Calculated properties

compound, symmetry, case, measured, theory, remark, result
MgSrCu2, #194, -, -, PET-OMat-S (machine-learned potential), -, G_VRH 15.32 GPa; E_VRH 40.36 GPa; elastic stiffness constant C11 76.41 GPa; elastic stiffness constant C12 42.60 GPa; elastic stiffness constant C13 16.79 GPa; elastic stiffness constant C33 47.40 GPa
RbKAuAs, #40, at a pressure of 6 GPa, -, r2SCAN, -, a-axis lattice constant 5.847 Å; unit cell dimension b 7.472 Å; c-axis length 9.579 Å; ρ 6.293 g/cm^3; avg. NN distance r_NN 2.869 Å; d_min(Au–first shell) 2.484 Å
Cu2CdGeSe3Te, #8, uniaxially strained by +1% along [010], -, r2SCAN, -, "ΔE vs. the undeformed cell 0.496 meV atom⁻¹; σ (uniaxial, tension positive) 0.650 GPa"
Ag2ZnSiS4, I-4, "+1.6% uniaxial strain along [110], other dimensions held", -, PET-OMat-S (machine-learned potential), without LO-TO splitting, maximum zone-center phonon frequency (no LO-TO splitting) 465 cm^-1
Zn5S3SeTe, #44, -, -, PET-OMAD-S (machine-learned potential), -, mean atomic volume 21.5 Å^3/atom
HfZrLiZn, #99, -, -, r2SCAN, -, (ρλ)_ab 12.56 10⁻¹⁶ Ω m²; ρλ figure of merit for c-axis transport 11.29 10⁻¹⁶ Ω m²
FeAl2Si, #194, -, -, HSE06, without LO-TO splitting, maximum zone-center phonon frequency (no LO-TO splitting) 422 cm^-1
cubic TiS2, #227, -2.25% (110) biaxial strain, "unstrained TiS2 (C6, P-3m1): density 3.27 g/cm³", r2SCAN, -, ρ 3.251 g/cm^3; avg. NN distance r_NN 2.409 Å; d_min(Ti–first shell) 2.405 Å; maximum first-shell bond length around titanium 2.428 Å; out-of-plane strain ε_⊥ for the (110) orientation 1.377 %
Sr2Au2Zn3Si3, #5, -, -, HSE06, doubtful: the cell and its end members may not have kept one structure, formation energy referenced to the I4mm phases of SrAuZn3 and SrAuSi3 25.18 meV atom⁻¹
AlBN2, #6, uniaxially strained by -1% along [100], -, HSE06, -, calculated E_gap 2.57 eV
W2MoGeC4, #156, in the W2MoSiC4 lattice, -, PET-OMat-S (machine-learned potential), -, lowest zone-center optical phonon frequency (negative if imaginary) 58.30 cm^-1
ScNi, #221, -, "formation enthalpy -89.3 kJ/mol, or -0.463 eV per atom (give or take 0.024, by direct synthesis calorimetry)", r2SCAN+rVV10, -, heat of formation -0.48 eV per atom
PtAg5, P2/m, -, -, PBEsol, -, calculated E_gap 0.00 eV
hcp Mg, #194, -, "a = 3.209, c = 5.209 Å (hcp, 300 K), density 1.738 g/cm³ (at STP)", PBEsol, -, a-axis lattice constant 3.169 Å; c-axis length 5.171 Å; ρ 1.795 g/cm^3; avg. NN distance r_NN 3.167 Å; mean separation ⟨d⟩ between magnesium and its 12 closest neighbors 3.168 Å
Ba2Cu2In, #71, -, -, r2SCAN+SOC, -, density of states within about 0.2 eV of the Fermi energy 0.672 states/eV per atom
NiCuTe, #216, at a pressure of 15 GPa, -, PBEsol, -, mean atomic volume 14.6 Å^3/atom